As measured, unstrained Cs2PtC2 (P-3m1) has a = 5.63, c = 5.229 Å (diffraction). cesium platinum carbide (Cs2PtC2) (P-3m1) (-2.25% biaxial strain in the (10-10) plane) was studied in r2SCAN, where its c-axis lattice parameter equals 5.101 Å, its ρ equals 5.590 g/cm³, its mean nearest-neighbour distance equals 2.204 Å, its smallest first-neighbour distance of carbon equals 1.260 Å and its longest C bond length in the first coordination shell equals 1.260 Å.
Within PBEsol, Ir6GeAs (R-3m) is found to have a heat of formation of 0.3 eV atom⁻¹.
MnBN2 (P-6m2) was studied in PBE, where its total DOS at the Fermi energy equals 0.164 states/eV per atom and its mean Fermi velocity ⟨vF⟩ equals 0.818 10⁵ m/s.
Within GFN1-xTB (tight binding), rhombohedral Bi2Se3 (+2% biaxial strain in the (0001) plane) is found to have a lowest zone-center optical phonon frequency (negative if imaginary) of 36.84 cm⁻¹.
Within r2SCAN, β-pyrochlore Os2CsO6 (+1.5% biaxial strain in the (001) plane) is found to have a density of states N(E) averaged over approximately EF ± 0.4 eV of 0.620 states/eV per atom, a strain energy Es of 5.077 meV per atom and an average of the two in-plane principal stresses (tension taken as positive) of 3.853 GPa.
Within SevenNet-l3i5 (machine-learned potential), intermetallic MoAl3 (I4/mmm) is found to have a lowest zone-center optical phonon frequency (negative if imaginary) of 169.2 cm⁻¹.
A freestanding sheet of tin oxide (SnO2) (+1% uniaxial strain in its plane, at right angles to a shortest lattice vector) was studied in PBEsol (remark: doubtful), where its hole effective mass (harmonic mean over directions) equals 3.553 m_0.
ordered Ba0.5Sr0.5ZrO3 (Amm2) (+1.5% biaxial strain in the (100) plane) was studied in MACE-MPA-0 (machine-learned potential), where its average volume per atom equals 15 Å^3/atom.
PbCdSSe (R3m) (-1% biaxial strain in the (10-10) plane) was studied in PET-OMAD-S (machine-learned potential), where its average volume per atom equals 24 Å^3/atom.
ordered Ta0.5Nb0.5HfGe2 (Pmmm) was studied in PBEsol, where its average volume per atom equals 17 Å^3/atom.
potassium copper bismuth bromide (K2CuBiBr6) (Fm-3m) (at 4 GPa) was studied in RPBE (remark: without LO-TO splitting), where its maximum zone-center phonon frequency (no LO-TO splitting) equals 209 cm⁻¹.
Within PBE+D3(BJ), ordered GaTe0.25Se0.5S0.25 (P3m1) is found to have an electron effective mass m* of 0.12 m_0.
intermetallic MnFe3 (Cmmm) was studied in PBEsol (remark: doubtful; without LO-TO splitting), where its maximum zone-center phonon frequency (no LO-TO splitting) equals 278 cm⁻¹.
Within PET-OMat-S (machine-learned potential), intermetallic Na4PtPd (R-3m) is found to have a heat of formation of 0.0 eV atom⁻¹.
manganese platinum nickel antimonide (Mn2PtNiSb2) (P-62m) was studied in SCAN, where its calculated VBM–CBM gap equals 0.0 eV.
Within rev-vdW-DF2, ordered NbW0.5Mo0.5Se4 (Pmm2) is found to have an average volume per atom of 21 Å^3/atom.
In2B2AlP5 (Cm) was studied in PBEsol, where its ρ equals 4.023 g/cm³, its mean nearest-neighbour distance equals 2.124 Å, its a equals 12.41 Å, its unit cell dimension b equals 3.620 Å, its c-axis lattice parameter equals 9.078 Å and its β (conventional cell) equals 118.8 degrees.
ordered AgCl0.5Br0.5 (R-3m) was studied in PBE (remark: doubtful), where its average high-frequency dielectric constant equals 5.453.
Within PBEsol, IrNi7Si8 (Cm) (at 4 GPa) is found to have an average volume per atom of 12 Å^3/atom.
TaOBr3 (C2/m) was studied in rVV10, where its calculated VBM–CBM gap equals 1.7 eV.
Within rev-vdW-DF2, FeCuSeTe (Pmm2) (on the lattice of MnFeSeTe) is found to have a density of states N(E) averaged over approximately EF ± 0.2 eV of 0.705 states/eV per atom, a mean Fermi velocity ⟨vF⟩ of 2.858 10⁵ m/s, a spin polarization around the Fermi energy of -6.17 % and a highest spin magnetic moment among all atomic sites of 2.284 μ_B.
Zr2CSn MAX phase (P63/mmc) was studied in r2SCAN, where its density of states N(E) averaged over approximately EF ± 0.2 eV equals 0.369 states/eV per atom.
In the lab, unstrained TiO2 (I41/amd) shows a volume of 11.17 Å³/atom (diffraction). anatase (TiO2) (+1% biaxial strain in the (001) plane) was studied in GFN1-xTB (tight binding), where its average volume per atom equals 10 Å^3/atom.
MnGeS2 (C2/m) (-1.5% biaxial strain in the (001) plane) was studied in PBE, where its magnetic moment per atom equals 0.0 μB/atom.
GeSiCSn (Pmn21) (+2% uniaxial strain along [001]) was studied in MACE-MPA-0 (machine-learned potential), where its strain energy Es equals 1.599 meV per atom and its tension-positive uniaxial stress equals 1.395 GPa.
When unstrained AgBr (phase not stated) is measured, the smallest direct gap is 4.44 eV (4.2 K, exciton peak plus binding energy, optical absorption). B1 AgBr (+1% biaxial strain in the (111) plane) was studied in AM05, where its calculated lowest direct bandgap equals 2.688 eV.
MoSeO4 (P2/m) (at 5 GPa) was studied in PBEsol, where its a equals 4.563 Å, its unit cell dimension b equals 3.221 Å, its c-axis lattice parameter equals 4.567 Å, its ρ equals 5.910 g/cm³, its mean nearest-neighbour distance equals 1.963 Å and its smallest first-neighbour distance of selenium equals 2.008 Å.
In experiments on unstrained SrTiO3 (Pm-3m), the refractive index is 2.49 (average index). In experiments on unstrained SrTiO3 (perovskite, Pm-3m), the electronic permittivity is 5.2. SrTiO3 (Amm2) (+2% biaxial strain in the (010) plane, other dimensions held) was studied in PBE, where its lowest zone-center optical phonon frequency (negative if imaginary) equals -149.2 cm⁻¹, its average high-frequency dielectric constant equals 5.662 and its orientationally averaged refractive index in the long-wavelength limit equals 2.380.
NaAgO2 (C2/m) was studied in HSE06@PBE, where its calculated VBM–CBM gap equals 2.3 eV.
lanthanum bismuth aluminum oxide (LaBiAl2O6) (P42/mcm) (-1% biaxial strain in the (001) plane) was studied in PBEsol, where its electron effective mass m* equals 0.43 m_0.
tantalum tungsten nitride (Ta5WN6) (P-31m) was studied in LDA (remark: doubtful: it includes the strain energy of another functional's geometry), where its heat of formation equals -1.5 eV atom⁻¹.
Experimentally, K2PtI6 (P4/mnc) has a band gap of 1.36 eV (powder). potassium platinum iodide (K2PtI6) (Fm-3m) was studied in r2SCAN, where its calculated lowest direct bandgap equals 0.557 eV.